DFT results

OFR2 gives rock-salt CaTe (Fm-3m) ((110)-plane biaxial strain: +1.5%) an average volume per atom of 31.9 A^3/atom. In experiments on unstrained CaTe (Fm-3m), the volume is 31.93 Å³/atom (diffraction).
DFT-PBEsol gives Ru2V (Immm) ((100)-plane biaxial strain: +1.6%) a computed band gap of 0.00 eV.
HSE12s gives Pd3Mo (P6_3/mmc) a computed band gap of 0.00 eV.
DFT-r2SCAN gives RhIr3Ti2Ta2 (Fmmm) an average volume per atom of 15.4 A^3/atom.
DFT-r2SCAN gives Rh2BaSb (R-3m) an E_form of -0.62 eV per atom.
WC gives Mo5V (Cmmm) an average volume per atom of 15.1 A^3/atom.
DFT (LDA) gives HgCs2I (Cmcm) an average volume per atom of 49.7 A^3/atom.
SevenNet-0 (machine-learned potential) gives LiNO3 (R32) an E_form of -0.99 eV per atom. As measured, LiNO3 (R-3c) has a formation enthalpy of -483.1 kJ/mol (298 K).
DFT (LDA) gives double perovskite LuBa2SbO6 (remark: doubtful: it includes the strain energy of another functional's geometry) an E_form of -3.11 eV per atom.
DFT-HSE06 predicts that Cd3Au2Zn (P4/mmm) (remark: doubtful: it includes the strain energy of another functional's geometry) has an E_form of -0.12 eV per atom.
DFT-PBEsol gives Zr3Mg (I4/mmm) ((001) biaxial strain, ε∥ = +1.5%, ε⊥ = 0) a lowest optical-branch frequency at the BZ center (negative for an imaginary mode) of 108.7 cm-1.
DFT-PBEsol predicts that cubic perovskite TiMgO3 has an ω_max(Γ) of the simulation cell of 934.6 cm-1.
DFT-PBEsol predicts that Ag2GaAlO4 (Pnnm) has an effective mass of electrons of 0.41 m_e.
AM05 predicts that Pt2PdZrSc2 (C2/c) has an average DOS within approximately ±0.4 eV of the Fermi level of 0.543 states/eV per atom.
r²SCAN+SOC predicts that In3AsS2Se4 (Cm) (remark: doubtful) has a direction-averaged hole mass mh (harmonic mean) of 0.463 m_e.
HSE12s predicts that RbTlCuAuI4 (C2) (-0.5% uniaxial strain along [100]) (remark: doubtful: the k-points may have missed a band edge, or a crossing of bands) has a computed minimum direct energy gap of 3.845 eV.